{"compound": "beta-Sn", "space_group": "I41/amd, tetragonal", "system": "ε_biax = +2.4% in the (001) plane, all other strains zero", "method": "PBE+D3(BJ)", "mean density of states in a window of roughly ±0.2 eV centred on EF [states/eV per atom]": 0.505, "average electron speed at the Fermi level [10⁵ m/s]": 12.55, "intraband plasma frequency ωp (isotropic average) [eV]": 8.882, "in-plane Drude plasma frequency [eV]": 9.172, "c-axis unscreened plasma energy [eV]": 8.273, "(ρλ)_avg over directions [10⁻¹⁶ Ω m²]": 8.486}
{"compound": "tetragonal LuNbO4", "space_group": "I41/amd, tetragonal", "method": "DFT (PBEsol)", "n∞ (orientational average)": 2.051, "optical birefringence (extraordinary minus ordinary)": 0.153}
{"compound": "zinc blende BAs", "system": "ε_biax = +2.4% in the (001) plane, all other strains zero", "method": "GW (G0W0 from PBE)", "calculated Eg^dir [eV]": 3.789, "experiment": "unstrained BAs (zinc blende, F-43m): smallest direct gap = 4.12 eV (300 K, spectroscopic ellipsometry)"}
{"compound": "α-NiS", "method": "DFT (r2SCAN)", "basal-plane ρe-ph at 300 K [micro-ohm cm]": 54.74, "phonon-limited electrical resistivity ρc at 300 K [micro-ohm cm]": 28.87, "λep": 0.690, "electron mean free path at 300 K [nm]": 3.164}
{"compound": "A15 V3Si", "space_group": "Pm-3n, cubic", "method": "DFT (PBEsol)", "atomic volume [Å³ per atom]": 13, "experiment": "volume = 13.30 Å³/atom (diffraction)"}
{"compound": "3R-CaSi2", "space_group": "R-3m, rhombohedral", "method": "DFT (r2SCAN)", "in-plane ρλ product [10⁻¹⁶ Ω m²]": 50.89, "ρλ along the c-axis [10⁻¹⁶ Ω m²]": 48.77}
{"compound": "cubic NaAu2Sb", "space_group": "Fm-3m, cubic", "method": "HSEsol", "calculated band-gap energy [eV]": 0.0}
{"compound": "Sr4SO3", "space_group": "Pm-3m", "method": "PET-OMAD-S+D3(BJ) (machine-learned potential)", "atomic volume [Å³ per atom]": 19}